DFT results

r2SCAN run on CaIn in Pm-3m, +2% uniaxial strain along [111] finished: a-axis lattice constant = 3.867 Å, crystallographic density Dx = 4.450 g cm⁻³, ⟨dNN⟩ = 3.332 Å, distance from indium to the closest atom in its first coordination shell = 3.332 Å, maximum first-shell bond length around indium = 3.398 Å, average Poisson strain = -0.243 % [observed: unstrained CaIn (CsCl type, Pm-3m): a = 3.856 Å]
PBE run on Ge3 N4 in P31c, no. 159, -1.6% biaxial strain parallel to (0001) finished: average in-plane stress (tensile positive) = -5.524 GPa
HSEsol run on Ag1 Br1 I1 K1 in R3m, no. 160, under 1.5 GPa finished: calculated bandgap energy = 3.24 eV
LDA run on C12 Li1, 2D slab finished: density of states within about 0.2 eV of the Fermi energy = 0.169 states/eV per atom
GW (G0W0 from PBEsol) run on Ga1 In2 P3 in Imm2, no. 44, +1.5% uniaxial deformation along [100], cell otherwise fixed finished: calculated smallest direct gap = 1.558 eV
GFN1-xTB (tight binding) run on Al1 Ga5 N6 in P3m1, no. 156, +1.2% biaxial strain parallel to (0001) finished: volume per atom = 13.1 Å³ per atom
PET-OMat-S (machine-learned potential) run on Al7 Cu1 in C2/m, no. 12, -3.6% (001) biaxial strain, out-of-plane dimension fixed finished: strain energy per atom = 25.57 meV/atom, average in-plane stress (tensile positive) = -8.084 GPa
r2SCAN run on In3 P2 Sb1 in I-4m2, no. 119, -1.5% biaxial strain parallel to (110) finished: volume per atom = 28.3 Å³ per atom
PBE run on O6 Pb1 Sn1 Sr2 in P4/mmm, no. 123 finished: DOS at EF = 0.044 states/eV per atom
PBE+D2 run on MnPd2Cu in Fm-3m finished: magnetic moment = 1.12 μB per atom
HSE06@PBE run on MgCdGe2O6 in R3 finished: calculated smallest direct gap = 3.970 eV
SevenNet-0 (machine-learned potential) run on H1 Li1 N2 O6 in R32, no. 155 (remark: doubtful: it includes the strain energy of another functional's geometry) finished: formation energy = 0.89 eV per atom
PW91 run on fluorite-type PtSn2 finished: volume per atom = 23.5 Å³ per atom [observed: volume = 22.25 Å³/atom (diffraction)]
PBE0@PBE run on Bi2 Te3, 2D slab, -0.5% equibiaxial in-plane strain finished: conduction band minimum below the vacuum level = 3.84 eV
HSE06@PBE run on ordered RuGe0.25Si0.75 in R3, no. 146, -3% biaxial strain parallel to (0001) (remark: doubtful: the step to a band edge, which was taken from another method's bands, may not hold here) finished: calculated bandgap energy = 0.24 eV
PBEsol run on H4 Pt1 in I41md, no. 109, +2% biaxial strain parallel to (001) finished: a-axis lattice constant = 5.375 Å, c-axis length = 5.411 Å, crystallographic density Dx = 8.460 g cm⁻³, ⟨dNN⟩ = 1.616 Å, distance from platinum to the closest atom in its first coordination shell = 1.563 Å, maximum first-shell bond length around platinum = 1.836 Å
PBEsol run on Ge1 O2 in I41/amd, no. 141 finished: volume per atom = 10.5 Å³ per atom [observed: Ge1 O2 (P42/mnm): volume = 9.26 Å³/atom (diffraction)]
optB88-vdW run on Ga1 In1 O6 Sc2 in R32, no. 155, R32 chemical order, 100% hetero-pairs finished: effective mass of electrons = 0.39 m0
PBE run on Fe1 Si1 in P213, no. 198, fixed RuSi cell finished: ⟨dNN⟩ = 2.350 Å, Fe-site bond length averaged over the 13 nearest neighbours = 2.710 Å
PBE run on Ba1 Mn1 Pd2 in P4/mmm, no. 123 finished: magnetic moment = 1.12 μB per atom
PBEsol run on Mo1 O6 Te1 in Pmm2, no. 25 finished: crystallographic density Dx = 4.845 g cm⁻³, ⟨dNN⟩ = 1.853 Å, a-axis lattice constant = 3.777 Å, b = 7.544 Å, c-axis length = 3.843 Å, Te-site bond length averaged over the 5 nearest neighbours = 1.900 Å
r2SCAN run on As1 Ni2 O10 P2 in P21/m, no. 11 finished: largest local spin magnetic moment μ_spin = 1.830 Bohr magnetons
PBEsol run on ordered Ge2.5Si0.5N4 in I-4, no. 82 finished: Debye characteristic temperature from elastic data = 660.3 K
PBEsol run on Fe2 Mn1 Ni5 Pd4 in P4mm, no. 99, -1.2% biaxial strain parallel to (110) finished: magnetic moment = 1.17 μB per atom
LDA (VWN) run on tetragonal BaO2 finished: hole effective mass (harmonic mean over directions) = 2.632 m0
PBE+D3(BJ) run on Cl2 Nb1 S2 in C2/m, no. 12, -1.2% uniaxial strain parallel to [001] finished: calculated smallest direct gap = 1.363 eV
PET-OMat-S (machine-learned potential) run on CaCdZnS3 in P3m1 finished: volume per atom = 25.7 Å³ per atom
PET-OMat-S (machine-learned potential) run on zinc-blende NiN finished: Voigt–Reuss–Hill shear modulus = 18.28 GPa, polycrystalline Young's modulus (Hill) = 53.29 GPa, c11 = 220.1 GPa, c12 = 201.7 GPa, c44 = 28.89 GPa, polycrystalline Poisson's ratio ν (Hill average) = 0.457
Stillinger-Weber (force field) run on α-GaN, under 8 GPa finished: volume per atom = 11.1 Å³ per atom [observed: GaN (P63mc) at ambient pressure: volume = 11.52 Å³/atom (diffraction)]
r2SCAN run on Pb1 S1 Se1 Sn1, 2D slab (remark: doubtful) finished: E_vac − E_VBM = 3.57 eV
r2SCAN+D4 run on Al2SeS in P-3m1, P3m1 order with 0% unlike pairs (remark: doubtful: it includes the strain energy of another functional's geometry) finished: energy difference ΔE with respect to the P-6m2 arrangement having 33% dissimilar-atom pairs = -0.078 meV/atom
WC run on trigonal Se (remark: doubtful: it relaxed to a cell whose proportions differ from the given one's by over 8%) finished: effective mass of electrons = 0.07 m0